Compound & Space group & System & Functional & Remark & V/N [Å³ per atom] & measured \\
\hline
AuAlS2 & R-3m & - & r2SCAN+D3(BJ) & - & 19 & - \\
AgAu2SF2 & Immm & - & hybrid DFT (HSE06) & - & 17 & - \\
Sn2Si2Ge & R3m & -0.8% uniaxial strain along [0001] & optB88-vdW & - & 27 & - \\
Nb3Ta4Mo & P4/mmm & - & optB88-vdW & - & 18 & - \\
Al$_{4}$P$_{2}$AsSb & Pmm2, orthorhombic & - & PET-OMAD-S+D3(BJ) (machine-learned potential) & - & 22 & - \\
half-Heusler TiPtGe & - & under 10 GPa & OFR2 & - & 16 & - \\
Pt$_{2}$PdAl & P4/mbm, tetragonal & - & hybrid DFT (HSE06) & - & 15 & - \\
Ti$_{4}$GaN$_{2}$S & P$\bar{6}$m2, hexagonal & - & DFT-PBEsol & - & 12 & - \\
C54 titanium disilicide & - & uniaxially strained by +1.2% along [100] & hybrid DFT (HSE06) & - & 14 & unstrained TiSi2 (Fddd): volume = 14.14 Å³/atom (diffraction) \\
magnesium carbonate & P321, trigonal & uniaxially strained by -1% along [0001] & DFT-PBEsol & - & 9 & unstrained MgCO3 (R-3c): volume = 9.31 Å³/atom (297 K, diffraction) \\
Sr$_{4}$YSc$_{7}$O$_{16}$ & Pm, monoclinic & under 8 GPa & PET-OMAD-S (machine-learned potential) & - & 12 & - \\
Sr2CdO3 & P-3m1 & - & DFT (r2SCAN) & - & 16 & - \\
Pb$_{3}$Ge$_{3}$Si$_{2}$ & Pmm2, orthorhombic & - & DFT (r2SCAN) & - & 29 & - \\
MgZnLa$_{4}$N$_{4}$ & Cmmm, orthorhombic & - & DFT (r2SCAN) & - & 19 & - \\
RbScC$_{2}$S$_{5}$O & P1, triclinic & - & DFT-PBEsol & - & 22 & - \\
1T-platinum disulfide & - & - & rev-vdW-DF2 & - & 18 & volume = 18.26 Å³/atom (diffraction) \\
Ga$_{3}$AlP$_{2}$As$_{2}$ & R3m, rhombohedral & - & DFT (LDA) & - & 21 & - \\
CrC$_{2}$ & P6/mmm, hexagonal & - & DFT (r2SCAN) & not the ground state & 8 & - \\
hcp iridium & - & under biaxial strain of +1.2% in the (11$\bar{2}$0) plane & OFR2 & - & 14 & unstrained Ir (Fm-3m): volume = 14.15 Å³/atom (diffraction) \\
Mg$_{2}$Zn$_{2}$Se$_{3}$S & Pc, monoclinic & - & PET-OMat-S+D3(BJ) (machine-learned potential) & - & 23 & - \\
Ag$_{2}$SnTe$_{3}$ & Imm2, orthorhombic & - & PET-OMat-S (machine-learned potential) & - & 34 & - \\
9R-barium ruthenate & R$\bar{3}$m, rhombohedral & uniaxially strained by -3.6% along [11$\bar{2}$0] & DFT (LDA) & - & 13 & unstrained BaRuO3 (R-3m): volume = 13.78 Å³/atom (diffraction) \\
Cd$_{5}$BeS$_{4}$Se$_{2}$ & Pmm2, orthorhombic & - & DFT (LDA) & - & 23 & - \\
TaVPt$_{6}$ & Cmmm, orthorhombic & - & MS-PBEl & - & 15 & - \\